{"formula": "TaNb2N3", "sg": "P-6m2", "case": "neutral Ta vacancy, 24-atom cell, from the pure elements", "xc": "PBEsol", "formation energy [eV]": 4.05}
{"formula": "luzonite AlGa3As4", "sg": "P-43m", "xc": "PET-OMat-S+D3(BJ) (machine-learned potential)", "shear modulus (Hill average) [GPa]": 39.72, "Young's modulus (Hill average) [GPa]": 99.73, "energy of mixing from AlAs and GaAs in the F-43m structure [meV/atom]": 0.542, "Poisson's ratio (Hill average)": 0.255, "Vickers hardness (empirical estimate) [GPa]": 5.998, "longitudinal speed of sound in a polycrystal [km/s]": 4.990}
{"formula": "Ga5AlP5As", "sg": "Pm", "xc": "PET-MAD-S 1.6+D3(BJ) (machine-learned potential)", "formation energy [eV per atom]": -0.53}
{"formula": "TiNbVTaO8", "sg": "Pm", "xc": "SCAN", "density of states within about 0.4 eV of the Fermi level [states/eV per atom]": 0.252, "spin polarisation near the Fermi level [%]": 73.72, "largest spin moment on one atom [μB]": 2.127}
{"formula": "(010) CoNiGeSi surface", "sg": "P21/m, no. 11", "case": "9.8-Å-thick slab", "xc": "PBEsol", "mean distance to the nearest neighbour [Å]": 2.254, "distance between the film's outermost nuclei [Å]": 8.182, "shortest distance between two atoms [Å]": 2.199}
{"formula": "PbSn2SSe2", "sg": "P3m1, no. 156", "case": "substitutional Bi impurity at the Sn site (Bi(Sn)) (next to 3 S and 3 Se), with 25% bismuth", "xc": "HSE03", "remark": "doubtful", "net spin moment of the cell [μB]": 0.481, "largest spin moment on one atom [μB]": 0.075}
{"formula": "ScInN2", "sg": "P2/m, no. 10", "case": "substitutional C impurity at the N site (C(N)) (site 3 of 4), on 1 of 12 sublattice sites", "xc": "r2SCAN", "lattice constant a [Å]": 5.617, "lattice constant b [Å]": 3.252, "lattice constant c [Å]": 8.020, "mean distance from the doped site to its 6 nearest neighbours [Å]": 2.316, "change in volume per atom [%]": 0.992}
{"formula": "MoGe2", "case": "(001) film, about 8 Å thick, with As for the outermost Ge", "xc": "PBE", "remark": "doubtful", "density of states within about 0.2 eV of the Fermi level [states/eV per atom]": 0.703}
{"formula": "Ta2Nb2CN3", "sg": "P3m1, no. 156", "case": "neutral antisite N on the C sublattice (N(C)), 32-atom supercell", "xc": "PBE", "mean outward shift of the defect site's first shell of neighbours [Å]": 0.014, "largest shift of a host atom [Å]": 0.017}
{"formula": "baddeleyite-type NbNO", "sg": "P21/c", "xc": "PBEsol", "calculated band gap [eV]": 1.56, "lab value": "NbNO (P21/c): band gap 2.1 eV (film)"}
{"formula": "(010) MoP2 surface", "sg": "Cmc21, no. 36", "case": "16.7-Å-thick slab", "xc": "MACE-MPA-0 (machine-learned potential)", "surface energy [J/m²]": 1.28}
{"formula": "(010) Y2Cl3 surface", "sg": "C2/m, no. 12", "case": "3.8-Å-thick slab", "xc": "PET-MAD-S 1.6 (machine-learned potential)", "surface energy [J/m²]": 0.63}
{"formula": "Cr2Si2Te5S", "case": "isolated sheet", "xc": "rSCAN", "remark": "doubtful", "ionization energy [eV]": 5.46}
{"formula": "BiSbI6", "sg": "P312, no. 149", "case": "isolated sheet, 1L", "xc": "PET-MAD-S 1.6+D3(BJ) (machine-learned potential)", "cleavage energy [J/m²]": 0.18}
{"formula": "claudetite (As2O3)", "case": "isolated sheet, 2 ML", "xc": "LDA", "ionization energy [eV]": 6.28}
{"formula": "Cu3Al2", "case": "film, in (001) orientation,, ~10 Å thick ({103} of the parent tetragonal lattice), outermost Al replaced by In", "xc": "PW91", "calculated band gap [eV]": 0.00}